Simulation summary

1. orthorhombic BC2N [P2221], 4 GPa: HSE06@PBE calculated smallest direct gap 3.374 eV
2. tetragonal K2HfMoS6 [P4/mmm], 6 GPa: DFT-LDA volume 21 Å³/atom
3. YCI, freestanding sheet: GGA-PBE work function 4.4 eV
4. monoclinic AgAuCu3Al5 [Cm], (100)-plane biaxial strain: -1%: GGA-PBE lattice constant a 12.39 Å, lattice constant b 4.142 Å, lattice constant c 7.285 Å, density 6.785 g/cm³, mean distance to the nearest neighbour 2.503 Å, shortest distance from Al to its first shell of neighbours 2.419 Å
5. ilmenite sodium metaniobate: HSE06@PBE calculated band gap 6.1 eV; vs experiment: NaNbO3 (perovskite, Pbcm): band gap 3.3 eV
6. trigonal Hf2SnO6 [P-3m1]: GGA-PBEsol mean electron effective mass 0.58 m_e
7. monoclinic Ta3WC4 [C2/m]: PBEsol+SOC calculated band gap 0.0 eV
8. orthorhombic trisilver arsenide [Pmm2], (001)-plane biaxial strain: +2%: rev-vdW-DF2 calculated band gap 0.0 eV
9. cubic W4GaS8 [F-43m], (001)-plane biaxial strain: +1.5%, cell clamped out of plane: GFN1-xTB (tight binding) energy relative to the unstrained cell 2.634 meV/atom, mean in-plane stress, positive in tension 2.800 GPa
10. MgGeN2 [P3m1]: RPBE bulk modulus 111 GPa
11. SnReS4 [P3m1], at 1 GPa: LAK density of states within about 0.2 eV of the Fermi level 0.396 states/eV per atom, spin polarisation near the Fermi level 16.85 %, largest spin moment on one atom 1.147 μB
12. Zn3PSb [Pmm2], +2.4% biaxial strain in the (001) plane: GGA-PBE density of states within about 0.2 eV of the Fermi level 0.180 states/eV per atom
13. NaKZnO2 [I4mm], at 7.5 GPa: GGA-PBEsol volume 15 Å³/atom; vs experiment: NaKZnO2 (P21/c) at ambient pressure: volume 15.13 Å³/atom (diffraction)
14. wurtzite GaAs [P63mc]: RPBE+D3 volume 24 Å³/atom; vs experiment: GaAs (F-43m): volume 22.59 Å³/atom (diffraction)
15. NaAgClBr [R3m]: GGA-PBE elastic constant C13 22.68 GPa, elastic constant C33 35.68 GPa, elastic constant C44 4.80 GPa, Poisson's ratio (Hill average) 0.428, longitudinal speed of sound in a polycrystal 2.854 km/s, transverse speed of sound in a polycrystal 1.012 km/s
16. rhombohedral In4GaP3Sb2 [R3m], (11-20)-plane biaxial strain: -3%: GGA-PBEsol lattice constant a 4.204 Å, lattice constant c 51.29 Å, density 5.347 g/cm³, mean distance to the nearest neighbour 2.531 Å, shortest distance from In to its first shell of neighbours 2.495 Å, longest distance from In to its first shell of neighbours 2.756 Å
17. orthorhombic InBAsSb [Pmm2]: RPBE (remark: doubtful) density of states within about 0.2 eV of the Fermi level 0.242 states/eV per atom
18. trigonal ordered MoS1.75Se0.25 [P3m1], (0001)-plane biaxial strain: -1.5%: GFN1-xTB (tight binding) (remark: doubtful: it relaxed to a cell whose proportions differ from the given one's by over 8%) energy relative to the unstrained cell 4.725 meV/atom, mean in-plane stress, positive in tension -2.858 GPa
19. trigonal ordered Hf0.5Zr0.5N [P-3m1]: r²SCAN volume 12 Å³/atom
20. hexagonal Pt6Ge2Si [P-62m], under uniaxial strain of +1% in the [1-100] direction: GGA-PBE volume 16 Å³/atom
21. wurtzite InN [P63mc]: rVV10 volume 16 Å³/atom; vs experiment: volume 15.39 Å³/atom (diffraction)
22. monoclinic Sn2Ge3SiN8 [Cm]: GGA-PBEsol (remark: doubtful) mean electronic relative permittivity 7.311
23. orthorhombic Cs2Pb2Br3I3 [Cmmm], (010)-plane biaxial strain: +1.5%, cell clamped out of plane: GGA-PBEsol mean distance to the nearest neighbour 3.188 Å, shortest distance from Br to its first shell of neighbours 2.984 Å, longest distance from Br to its first shell of neighbours 3.038 Å
24. half-Heusler ThPtSn: PET-OMat-S (machine-learned potential) lowest optical phonon at the zone centre (negative if imaginary) 108.1 cm⁻¹
25. hexagonal AlBNAs [P-6m2]: PBE+D4 lowest optical phonon at the zone centre (negative if imaginary) -123.3 cm⁻¹
26. CdZn3S4 [Pm], -2.4% biaxial strain in the (100) plane: GGA-PBEsol energy relative to the unstrained cell 10.82 meV/atom, mean in-plane stress, positive in tension -3.418 GPa
27. PtTe2 [P-3m1]: PBE+D3(BJ) resistivity times mean free path, ρλ (along c) 16.49 10⁻¹⁶ Ω m²
28. tetragonal TaSF2 [P4/mmm]: DFT-LDA density of states within about 0.2 eV of the Fermi level 0.421 states/eV per atom, mean Fermi velocity 5.422 10⁵ m/s
29. orthorhombic CaPbTi2O6 [Pmm2]: GGA-PBEsol volume 13 Å³/atom
30. rhombohedral Cu2SbFe3O8 [R-3m]: PBE+U lattice constant a 6.087 Å, lattice constant c 15.27 Å
31. trigonal ordered Sn0.25Si0.75 [P3m1], keeping the GeSi3 lattice: GGA-PBE mean distance to the nearest neighbour 2.341 Å, mean distance from the Sn site to its 4 nearest neighbours 2.471 Å
32. rhombohedral TaMoC2 [R-3m]: RPBE density of states within about 0.2 eV of the Fermi level 0.438 states/eV per atom, mean Fermi velocity 5.842 10⁵ m/s